CaAl2Ge2 in P-3m1 was studied in PET-MAD-S 1.6 (machine-learned potential), where its volume equals 22 Å³/atom. Experiment gives it a volume of 21.68 Å³/atom (293 K, diffraction).
cubic SrNdZnTaO6 in F-43m, #216 was studied in PBE (remark: not the ground state), where its energy of formation equals -2.6 eV/atom.
orthorhombic lithium silver hydride LiAgH2 in Pmn21, #31 was studied in PBE, where its static permittivity equals 9.
Within PBE+D3(BJ), ZnSnO2 in Imma is found to have an energy of formation of -1.2 eV/atom.
Within rigid-ion Morse (force field), SrAl2SnO6 in Imm2 (remark: without LO-TO splitting) is found to have a top optical phonon of 872 cm-1.
Within HSE06@PBE, monoclinic indium gallium aluminum phosphide In4GaAlP6 in Pm, #6 (uniaxially strained by -1.5% along [100]) is found to have a calculated band gap of 1.5 eV.
Within LDA, cubic copper gallium chromium sulfide CuGaCr4S8 in F-43m, #216 (remark: doubtful: it includes the strain energy of another functional's geometry) is found to have an energy of formation of -0.7 eV/atom.
monoclinic Fe-Co-Pt-Ni compound FeCoPtNi in P2/m, #10 was studied in PBEsol, where its calculated band gap equals 0.0 eV.
Within r2SCAN+rVV10, tetragonal copper zinc oxide CuZn2O3 in I-4m2, #119 is found to have a net moment of 0.2 μB/atom.
tetragonal barium hafnium rhenium oxide Ba2HfReO6 in P4/mmm, #123 (+1.12% shear, axes [110] and [001]) was studied in PBEsol, where its density of states within about 0.2 eV of the Fermi level equals 0.264 states/eV per atom.
Within r2SCAN, tetragonal indium monoselenide in I4/mcm, #140 (uniaxially strained by -2% along [001]) is found to have a calculated smallest direct gap of 0.159 eV. In the lab, unstrained InSe (hexagonal layered) shows a smallest direct gap of 1.4 eV.
Within PBEsol, grattarolaite (Fe3PO7) in R3m, #160 (-2.25% (0001) biaxial strain) (remark: not the ground state) is found to have a lattice constant a of 7.864 Å, a lattice constant c of 7.078 Å, a density of 4.081 g/cm³, a mean distance to the nearest neighbour of 1.735 Å, a shortest distance from P to its first shell of neighbours of 1.534 Å and a longest distance from P to its first shell of neighbours of 1.572 Å. As measured, unstrained Fe3PO7 (R3m) has a density of 4.06 g/cm³ (single crystal, 298 K, X-ray diffraction). As measured, unstrained Fe3PO7 (rhombohedral, non-centrosymmetric, R3m) has a = 7.998, c = 6.854 Å (single crystal, hexagonal setting, single-crystal X-ray diffraction).
A two-dimensional crystal of tungsten titanium selenide WTiSe4 was studied in optB88-vdW, where its lowest optical phonon at the zone centre (negative if imaginary) equals 91.32 cm⁻¹.
Within SevenNet-l3i5 (machine-learned potential), cubic Nb-Mn-Co-Al compound NbMnCoAl in F-43m, #216 is found to have an energy of formation of -0.4 eV/atom.
orthorhombic Fe-Pt-Ni compound FePt2Ni in Pmmm, #47 (uniaxial [001] strain of +2.4%, laterally clamped) was studied in EAM (force field), where its energy relative to the unstrained cell equals 6.725 meV/atom and its uniaxial stress, positive in tension equals 6.931 GPa.
A15 V3Pb in Pm-3n was studied in WC, where its calculated band gap equals 0.0 eV. In experiments on it, the band gap is 0 eV (A15, a metal, no gap).
Within r2SCAN+rVV10, trigonal Hf2PtSe4Te2 in P3m1, #156 is found to have a density of states within about 0.2 eV of the Fermi level of 0.147 states/eV per atom.
Within HSE06, a two-dimensional crystal of cobalt nickel oxide CoNiO4 is found to have a net moment of 0.2 μB/atom.
Within LDA, tetragonal In2AlSbAs2 in I-4m2, #119 (-3% (001) biaxial strain) is found to have an energy relative to the unstrained cell of 13.28 meV/atom and a mean in-plane stress, positive in tension of -2.648 GPa.
Within LDA, hexagonal Hf-Mn compound HfMn2 in P63/mmc, #194 (-2% (11-20) biaxial strain) is found to have a calculated band gap of 0.0 eV.
Within SevenNet-0 (machine-learned potential), rhombohedral ordered MgSn0.5Si0.5O3 in R3, #146 is found to have an elastic constant C44 of 62.37 GPa.
orthorhombic ordered Ga0.5In0.5P0.5Sb0.5 in Pmm2, #25 (+1% (001) biaxial strain) was studied in PBE, where its lowest optical phonon at the zone centre (negative if imaginary) equals 56.63 cm⁻¹.
Within rSCAN, tetragonal hafnium tantalum boride HfTaB2 in P4/mmm, #123 (remark: doubtful: it includes the strain energy of another functional's geometry) is found to have an energy of formation of -0.6 eV/atom.
Within PBE, tetragonal vanadium chromium ruthenium boride V5CrRu10B4 in P4/m, #83 is found to have a lattice constant a of 9.174 Å and a lattice constant c of 2.901 Å.
orthorhombic Nb-Co-Al compound NbCoAl in Amm2, #38 was studied in PBEsol, where its lattice constant a equals 7.871 Å, its lattice constant b equals 4.977 Å, its lattice constant c equals 8.375 Å, its density equals 7.240 g/cm³, its mean distance to the nearest neighbour equals 2.482 Å and its shortest distance from Nb to its first shell of neighbours equals 2.676 Å.
Within PBE+D3(BJ), hexagonal TaMoS2Se2 in P-6m2, #187 (uniaxially strained by +3% along [1-100]) is found to have a volume of 20 Å³/atom.
orthorhombic Fe-Pt-Pd-Ni compound FePtPdNi in Pmmm, #47 was studied in PBE, where its volume equals 14 Å³/atom.
orthorhombic ordered ZrGe0.5Si0.5O4 in Cmm2, #35 was studied in PBE, where its energy of formation equals -2.6 eV/atom.
Within PBE, wurtzite aluminum antimonide (+1% (11-20) biaxial strain) is found to have a mean electron mass of 0.15 m_e. As measured, unstrained AlSb (zincblende, F-43m) has an electron mass of 0.39 m_e (X minimum).
Within GLLB-SC, ScGa2BP4 in Pm is found to have a hole mass (harmonic mean over directions) of 0.714 m_e.
Within PBE, YIn2N3 in Immm (on the lattice of YSc2N3) is found to have a shear modulus (Hill average) of 112.5 GPa and a Young's modulus (Hill average) of 287.9 GPa.
diamond (carbon) (uniaxially strained by -0.5% along [110]) was studied in SevenNet-0 (machine-learned potential), where its volume equals 6 Å³/atom. Experiment gives unstrained C (Fd-3m) a volume of 5.67 Å³/atom (313 K, diffraction).